Li4NI (P4/nmm, No. 129) by r²SCAN+D3(BJ) -> volume 20.5 A^3/atom
ZnS (P63mc, No. 186), +3% biaxial strain in the (0001) plane by PET-OMat-S (machine-learned potential) -> volume 21.1 A^3/atom; vs experiment: unstrained ZnS (8-layer polytype, P63mc): volume = 19.71 Å³/atom (diffraction)
PtNi3Co2Ge6 (Pm, No. 6) by MACE-MPA-0 (machine-learned potential) -> volume 13.7 A^3/atom
Pd8NbTi (P4/m, No. 83), at 2 GPa by DFT (PBEsol) -> volume 14.6 A^3/atom